DFT results

LiOH (space group Ama2)
functional: N12
V/N: 8 A^3/atom
measured: LiOH (P4/nmm): volume 9.08 Å³/atom (diffraction)